Calculated properties

When TiRuIrAl (space group F-43m) is calculated with GGA-PBEsol, the volume is 14 Å^3/atom. We ran MACE-MPA-0 (machine-learned potential) on IrRhCu₆ (space group P-6m2, hexagonal) and found that its volume is 13 Å^3/atom. We ran r²SCAN on hexagonal Li₃P (space group P6₃/mmc, hexagonal) (-1% equibiaxial strain in (11-20)) and found that its volume is 15 Å^3/atom. Experiment gives unstrained Li3P (P63/mmc) a volume of 14.63 Å³/atom (167 K, diffraction). We ran r²SCAN on ZrTiC (space group R3m) and found that its volume is 15 Å^3/atom.